Q: What does DFT-PBE give for triclinic MnCuO2 (P-1, No. 2) (remark: doubtful)?
A: The hole mass (harmonic mean over directions) is 3.161 m_e.

Q: What does MACE-MPA-0 (machine-learned potential) give for Fe2CoNi (P4/mmm)?
A: The elastic constant C44 is 126.3 GPa and the Poisson's ratio (Hill average) is 0.351.

Task: estimate the r2SCAN+D3(BJ) result for orthorhombic ReMo3S8 (Imm2, No. 44) (+1% isotropic strain within the (010) plane).
Answer: longest distance from Mo to its first shell of neighbours 2.445 Å and strain normal to the (010) plane -0.490 %

Task: estimate the MACE-MPA-0 (machine-learned potential) result for rhombohedral Ru3NbO8 (R-3, No. 148) (-3.6% strain along [1-100], no Poisson relaxation).
Answer: energy relative to the unstrained cell 17.56 meV/atom and uniaxial stress, positive in tension -15.56 GPa

Task: estimate the SevenNet-0 (machine-learned potential) result for Ge11Si (P3m1).
Answer: elastic constant C44 15.30 GPa

Q: What does DFT-r2SCAN give for tetragonal Pt6FeMn (P4/mmm, No. 123)?
A: The net moment is 1.3 μB per atom.

Task: estimate the DFT-PBEsol result for Ga2AlAs3 (Imm2) (+2% biaxial strain in the (001) plane, other dimensions held) (remark: without LO-TO splitting).
Answer: top optical phonon 338 cm⁻¹

Task: estimate the DFT-PBE result for rhombohedral ordered Ge2.5Si0.5N4 (R-3m, No. 166) (+2.25% isotropic strain within the (11-20) plane).
Answer: strain normal to the (11-20) plane -0.789 %

Q: What does r2SCAN+rVV10 give for tetragonal NiFeO2 (P4/mmm, No. 123) ((001)-plane biaxial strain: -2.25%, cell clamped out of plane)?
A: The net moment is 1.5 μB per atom.

Task: estimate the RPBE result for tetragonal Al2PtCo (P4/mmm, No. 123) (-1% isotropic strain within the (001) plane).
Answer: net moment 0.2 μB per atom

Task: estimate the DFT-r2SCAN result for Sr2ZrRuO6 (I4/m).
Answer: volume 13 Å³ per atom

Task: estimate the MACE-MPA-0 (machine-learned potential) result for CdZnSSe (P3m1) (-1.5% biaxial strain in the (11-20) plane).
Answer: energy relative to the unstrained cell 3.053 meV/atom and mean in-plane stress, positive in tension -1.297 GPa

Q: What does DFT-PBE give for rutile TiO2 (P42/mnm) (at 7.5 GPa)?
A: The lowest optical phonon at the zone centre (negative if imaginary) is 89.43 cm⁻¹, the mean electronic relative permittivity is 7.891 and the long-wavelength refractive index (mean over directions) is 2.809.
Experiment gives TiO2 (rutile, P42/mnm) at ambient pressure an electronic permittivity of 7.37 (weighted mean over directions) and a refractive index of 2.7 (pigment).

Task: estimate the rigid-ion Morse (force field) result for trigonal Ni5CoO6 (P-3m1, No. 164) (+2.4% isotropic strain within the (0001) plane).
Answer: volume 10 Å³ per atom

Task: estimate the DFT-PBEsol result for trigonal ordered MnS0.5Te0.5 (P3m1, No. 156) (same cell size and shape as Cd2STe).
Answer: mean distance to the nearest neighbour 2.564 Å and mean distance from the Mn site to its 4 nearest neighbours 2.669 Å

Task: estimate the DFT-r2SCAN result for cubic WO3 (remark: doubtful: it includes the strain energy of another functional's geometry).
Answer: energy relative to the P4/ncc structure 37.98 meV/atom

Q: What does PBE+D3(BJ) give for rhombohedral ordered Bi2S1.5Te1.5 (R3m, No. 160) (+1.5% isotropic strain within the (001) plane)?
A: The energy relative to the unstrained cell is 3.229 meV/atom and the mean in-plane stress, positive in tension is 1.166 GPa.

Q: What does DFT-r2SCAN give for rhombohedral ordered Mg0.8Zn0.2O (R-3m, No. 166) (remark: doubtful: it includes the strain energy of another functional's geometry)?
A: The energy of formation is -2.7 eV per atom.

Task: estimate the WC result for K2TaNbO6 (P4/mmm).
Answer: energy of formation -2.8 eV per atom

Task: estimate the PET-OMat-S (machine-learned potential) result for MnSeTe (P21/c).
Answer: energy of formation -0.2 eV per atom

Task: estimate the DFT-PBEsol result for cubic InTi (Pm-3m, No. 221) (same cell size and shape as HfIn).
Answer: density of states within about 0.2 eV of the Fermi level 1.360 states/eV per atom, spin polarisation near the Fermi level 29.54 % and largest spin moment on one atom 0.594 μB

Task: estimate the DFT (LDA) result for rhombohedral ordered InP0.4As0.4Sb0.2 (R3m, No. 160).
Answer: energy of formation -0.2 eV per atom

Q: What does DFT-PBE give for rock-salt ScN (Fm-3m)?
A: The volume is 11 Å³ per atom.
Measurements on ScN (Fm-3m) find a volume of 10.94 Å³/atom (diffraction).

Q: What does DFT-PBE give for tetragonal HgMn2Te3 (I-4m2, No. 119) (ferromagnetic (110) planes stacked antiferromagnetically) (remark: doubtful: it includes the strain energy of another functional's geometry)?
A: The energy relative to the ferromagnetic start is -129.8 meV per Mn atom.